First-principles data

Task: estimate the PET-OMat-S (machine-learned potential) result for RuMn5 (No. 38).
Answer: volume per atom 11.2 Å^3/atom

Q: What does PBEsol give for Ag3CrTe4 (No. 46)?
A: The volume per atom is 25.8 Å^3/atom.

Q: What does BEEF-vdW give for SnHg3Se2Te2 (Cmm2)?
A: The volume per atom is 35.2 Å^3/atom.

Task: estimate the SevenNet-0 (machine-learned potential) result for Hg4GeSTe4 (No. 107).
Answer: volume per atom 29.5 Å^3/atom

Q: What does r2SCAN give for Ru2CaS5O (No. 8) (uniaxial strain ε = -1% along [100])?
A: The volume per atom is 16.6 Å^3/atom.

Task: estimate the PBEsol result for Mo5W4Nb (No. 123) (uniaxial strain ε = +2% along [001]).
Answer: volume per atom 15.8 Å^3/atom

Q: What does PBEsol give for IrCuZnGa (I-4m2) (+1.2% biaxial strain in the (001) plane)?
A: The volume per atom is 13.3 Å^3/atom.

Task: estimate the EAM (force field) result for Cu7Ag (No. 187) (under 3 GPa).
Answer: volume per atom 13.5 Å^3/atom

Q: What does r2SCAN give for Hg2Cd2SeTe3 (No. 42)?
A: The volume per atom is 33.8 Å^3/atom.

Task: estimate the PBEsol result for Ni5CuFe (No. 44).
Answer: volume per atom 10.6 Å^3/atom

Task: estimate the r2SCAN result for Sn2Zn2SiO8 (No. 12).
Answer: volume per atom 12.1 Å^3/atom

Q: What does r2SCAN give for Al2In3N4Sb (No. 160) (under 4.5 GPa)?
A: The volume per atom is 16.0 Å^3/atom.

Experiment gives unstrained PbTe (Fm-3m) a volume of 33.61 Å³/atom (298 K, diffraction).
Task: estimate the HSE06 result for lead(II) telluride (PbTe) (No. 194) (uniaxial strain ε = -2% along [0001]).
Answer: volume per atom 35.0 Å^3/atom

Q: What does r2SCAN give for Cu4Mg2CaSr (No. 123) (uniaxial strain ε = +2% along [100])?
A: The volume per atom is 19.8 Å^3/atom.

Task: estimate the PET-OMat-S (machine-learned potential) result for antifluorite dimagnesium carbide (uniaxial strain ε = -2% along [111]).
Answer: volume per atom 13.5 Å^3/atom

Task: estimate the HSE06 result for Li2MgSiS4 (I-4) (+1% biaxial strain in the (001) plane).
Answer: volume per atom 20.4 Å^3/atom